Simulation summary

DFT (PBE) gives Sr2RuSnO6 [C2/m] (+2% uniaxial strain along [001]) a lattice constant a of 9.872 Å, a lattice constant b of 5.642 Å, a lattice constant c of 5.887 Å, a density of 6.137 g/cm³, a mean distance to the nearest neighbour of 2.129 Å and a shortest distance from Sn to its first shell of neighbours of 2.078 Å.

DFT (PBEsol) predicts that Ta$_3$VO$_{10}$ [#6] (under biaxial strain of -1.5% in the (100) plane) has an energy relative to the unstrained cell of 8.147 meV/atom and a mean in-plane stress, positive in tension of -6.501 GPa.

r2SCAN meta-GGA predicts that Al$_3$As$_2$Sb [#156] (under biaxial strain of +0.5% in the (0001) plane) has a lattice constant a of 4.141 Å, a lattice constant c of 20.36 Å, a density of 3.872 g/cm³, a mean distance to the nearest neighbour of 2.508 Å, a shortest distance from Sb to its first shell of neighbours of 2.599 Å and a longest distance from Sb to its first shell of neighbours of 2.672 Å.

DFT-LDA predicts that HfNF [#216] (remark: without LO-TO splitting) has a top optical phonon of 566 cm⁻¹.

vdW-DF-cx gives VSSe [#164] (with the lattice vectors of TiSSe) a density of states at the Fermi level of 0.521 states/eV per atom, a spin polarisation near the Fermi level of -50.28 % and a largest spin moment on one atom of 0.794 μB.

r2SCAN meta-GGA gives Fe2CoPt [R3m] a net moment of 2.01 μB per atom.

DFT (PBE) predicts that Al$_5$PAs$_2$Sb$_2$ [#8] (-1.2% strain applied along the [001] axis) has a lattice constant a of 13.74 Å, a lattice constant b of 4.170 Å, a lattice constant c of 10.07 Å, a density of 3.687 g/cm³, a mean distance to the nearest neighbour of 2.484 Å and a shortest distance from Sb to its first shell of neighbours of 2.641 Å.

PBE+D3(BJ) gives Al$_4$TeSe$_2$S [#156] (remark: without LO-TO splitting) a top optical phonon of 461 cm⁻¹.

r2SCAN meta-GGA gives WC-type MoC a lowest optical phonon at the zone centre (negative if imaginary) of 509.3 cm⁻¹.

SCAN predicts that CoPdNiSi$_6$ [#44] (+0.8% strain applied along the [010] axis) has a density of states within about 0.2 eV of the Fermi level of 0.146 states/eV per atom.

DFT (PBEsol) predicts that TaNb$_2$Mo$_3$Co$_7$ [#160] has a net moment of 0.01 μB per atom.

Experimentally, unstrained AlTaO4 (Pbcn) has a volume of 10.06 Å³/atom (diffraction). DFT (PBEsol) gives alumotantite (AlTaO$_4$) (under biaxial strain of +0.5% in the (001) plane) a volume of 10.1 Å³ per atom.